Calculated properties

- TaSnS2Se2 [P3m1]: PET-OMAD-S (machine-learned potential) (remark: doubtful: it includes the strain energy of another functional's geometry) energy of formation -0.52 eV per atom
- alpha-cristobalite silicon dioxide [P4$_1$2$_1$2, #92], under biaxial strain of +1.2% in the (001) plane: PBE volume 15.8 Å³ per atom [measured: unstrained SiO2 (P41212): volume = 14.27 Å³/atom (296 K, diffraction)]
- rutile HfO2 [P42/mnm], -2% biaxial strain in the (001) plane: HSE06@PBE calculated band gap 5.86 eV [measured: unstrained HfO2 (phase not stated): band gap = 5.6 eV]
- Cd$_2$Co$_3$O$_5$ [I-4m2, #119]: PET-OMat-S (machine-learned potential) elastic constant C44 36.52 GPa, Poisson's ratio (Hill average) 0.388, longitudinal speed of sound in a polycrystal 5.099 km/s, transverse speed of sound in a polycrystal 2.182 km/s, elastic Debye temperature 304.6 K
- BTO [Amm2, #38]: GW (G0W0@LDA) calculated smallest direct gap 4.157 eV [measured: BaTiO3 (tetragonal, P4mm): smallest direct gap = 3.05 eV (single crystal, 298 K, from k^2 extrapolation, optical absorption edge)]
- cubic boron phosphide: LDA (remark: without LO-TO splitting) top optical phonon 820 cm⁻¹ [measured: highest zone-centre phonon = 794 cm⁻¹ (zinc blende, 300 K, Raman scattering)]
- rock salt germanium carbide [Fm-3m, #225]: GFN1-xTB (tight binding) density of states within about 0.2 eV of the Fermi level 0.476 states/eV per atom, mean Fermi velocity 5.471 10⁵ m/s, energy relative to the P3m1 structure 959.4 meV/atom
- scheelite lanthanum niobate, under biaxial strain of +1.5% in the (001) plane: MACE-MPA-0 (machine-learned potential) volume 14.8 Å³ per atom [measured: unstrained LaNbO4 (C2/c): volume = 13.85 Å³/atom (diffraction)]
- GaAlS$_3$ [R32, #155]: PBE density 3.534 g/cm³, mean distance to the nearest neighbour 2.406 Å, lattice constant a 6.144 Å, lattice constant c 16.63 Å, mean distance from the S site to its 4 nearest neighbours 2.459 Å
- FeCl2, sheet: MS2 density of states within about 0.2 eV of the Fermi level 0.764 states/eV per atom, spin polarisation near the Fermi level -100 %, largest spin moment on one atom 3.505 μB
- ordered Ba$_{0.5}$Ca$_{0.5}$O [R-3m, #166]: MACE-MPA-0 (machine-learned potential) (remark: doubtful: the cell is unstable against strain in DFT) elastic constant C11 38.11 GPa, elastic constant C12 18.25 GPa, elastic constant C13 15.46 GPa, elastic constant C33 128.7 GPa, elastic constant C44 -50.91 GPa
- Al$_2$PBi [R3m, #160]: PBEsol bulk modulus 58 GPa
- ordered PbZr$_{0.5}$Ti$_{0.5}$O$_3$ [Pmm2, #25]: LDA volume 13.2 Å³ per atom
- dibarium silicide [Fm-3m, #225]: r²SCAN+D3(BJ) shear modulus (Hill average) 12.06 GPa, Young's modulus (Hill average) 30.87 GPa, elastic constant C11 51.97 GPa, elastic constant C12 9.14 GPa, elastic constant C44 8.04 GPa
- BaRu$_3$O$_6$ [R3m, #160]: PBEsol (remark: doubtful: the cell's symmetry or starting geometry may have kept it from a lower structure) density of states within about 0.2 eV of the Fermi level 0.736 states/eV per atom, spin polarisation near the Fermi level -1.83 %, largest spin moment on one atom 0.138 μB
- magnesium silicon arsenide [R-3m, #166], under biaxial strain of +1% in the (0001) plane: PBEsol volume 18.9 Å³ per atom
- ordered Sc$_{0.25}$Ga$_{0.25}$Al$_{0.5}$N [Pm, #6], +1.6% biaxial strain in (001), no Poisson relaxation: LDA hole mass (harmonic mean over directions) 3.640 m_e
- ordered Ga$_{0.75}$Al$_{0.25}$N [P3m1, #156], under biaxial strain of -2.4% in the (10-10) plane: GFN1-xTB (tight binding) volume 12.4 Å³ per atom
- CuAl3 [C2/m], -1.2% uniaxial strain along [100]: PBE density of states within about 0.2 eV of the Fermi level 0.339 states/eV per atom
- Ti$_4$ZnGeC$_2$ [P-6m2, #187]: vdW-DF2 volume 14.6 Å³ per atom
- ordered Ge$_{0.3}$Si$_{0.7}$ [R3m, #160], +1.6% biaxial strain in (010), no Poisson relaxation: PBEsol (remark: doubtful: the gap is so narrow that the bands may be inverted) hole mass (harmonic mean over directions) 0.143 m_e
- ordered Si$_{2.5}$Ge$_{0.5}$C$_2$ [I-4, #82], under biaxial strain of +1% in the (001) plane: rev-vdW-DF2 energy relative to the unstrained cell 2.510 meV/atom, mean in-plane stress, positive in tension 3.248 GPa
- ordered CsBa$_{1.5}$Sr$_{1.5}$ [R3m, #160], +1% uniaxial strain parallel to [0001]: PBE+D4 calculated band gap 0.00 eV
- Pb3ZrTi2O9 [P4mm], +1.2% biaxial strain in the (100) plane: PBE mean electron mass 1.01 electron masses
- PtPdTe$_2$Se$_2$ [Pm, #6], +1.2% uniaxial strain parallel to [010]: PBE calculated band gap 0.00 eV
- BaPbZr$_2$O$_6$ [Pmm2, #25], under biaxial strain of +1.5% in the (100) plane: PBEsol (remark: doubtful) hole mass (harmonic mean over directions) 1.565 m_e
- ordered GaTe$_{0.5}$Se$_{0.375}$S$_{0.125}$ [P3m1, #156]: PBE+D3(BJ) volume 26.7 Å³ per atom
- lutetium yttrium aluminum oxide LuYAl2O6 [P4/mmm], external pressure of 6 GPa: LAK calculated band gap 3.63 eV
- CoNi$_2$Cu$_2$ [R3m, #160], under 10 GPa: PBEsol lattice constant a 2.431 Å, lattice constant c 30.03 Å, density 9.831 g/cm³, mean distance to the nearest neighbour 2.415 Å, shortest distance from Co to its first shell of neighbours 2.390 Å, longest distance from Co to its first shell of neighbours 2.476 Å
- ditungsten pentoxide [Cmmm, #65], +1% biaxial strain in (001), no Poisson relaxation: rev-vdW-DF2 density of states within about 0.2 eV of the Fermi level 0.273 states/eV per atom, energy relative to the unstrained cell 3.925 meV/atom, mean in-plane stress, positive in tension 5.072 GPa
- Al4Se3S [P3m1]: SevenNet-l3i5+D3(BJ) (machine-learned potential) elastic constant C44 5.19 GPa
- InGa2As3 [Imm2]: GFN1-xTB (tight binding) volume 24.4 Å³ per atom